Computed values

formula & space group & theory & result & measured \\
\hline
platinum(II) bromide & C2/c & r2SCAN+rVV10 & calculated energy gap 0.93 eV & - \\
ordered Rb1.5K0.5Se & R-3m & r2SCAN & volumetric mass density 2.59 g/cc; formation energy ΔEcp relative to the most competing phases 129 meV atom⁻¹; E_coh per atom 2.50 eV per atom & - \\
HgSb2Se4 & C2/m & r2SCAN+rVV10 & magnetic moment per atom 0.00 μB/atom & - \\
Fe3Te & P4/nmm & r2SCAN+rVV10 & V/N 17.8 Å³/atom & - \\
Li2CuScO4 & I-4m2 & r2SCAN & magnetic moment per atom 0.00 μB/atom & - \\
SrRh2Cu3 & Cmmm & r2SCAN & volumetric mass density 8.25 g/cc; E_coh per atom 4.19 eV per atom; total density of states (TDOS) at EF 0.471 per eV per atom & - \\
Zn3Ni3Co2Se8 & P-4 & r2SCAN & max. atomic moment 2.25 μB; volume magnetization μ0M 0.00 T; magnitude of the spin polarisation of the Fermi-level density of states 99 % & - \\
Zn3In2S6 & P3m1 & r2SCAN+rVV10 & V/N 21.1 Å³/atom & volume = 22.29 Å³/atom (diffraction) \\